When the (0 0 1) facet of ThCr2Si2-type LaCo2Si2 (I4/mmm) is calculated with RPBE, the DFT-RPBE adsorption energy E_ads of O is -1.83 eV, the DFT-RPBE adsorption energy E_ads of C is 2.12 eV and the ΔE_C* − ΔE_O* (RPBE) is 3.954 eV.
We ran HSE06, as a correction to r²SCAN+rVV10 on the (1 1 -2) facet of SbO(PO4) (C2/c) and found that its HSE06 ionisation potential (IP) is 9.23 eV and its electron affinity χ calculated with HSE06 is 4.33 eV.
When the (114) surface of Ba3CdO (I4/mcm) is calculated with r²SCAN+rVV10, the surface energy σ is 0.57 J/m^2.
We ran r²SCAN+rVV10 on LiYGa4 (P-6m2) and found that its mean atomic volume is 18.2 Å³/atom. When it is measured, the volume is 18.48 Å³/atom (diffraction).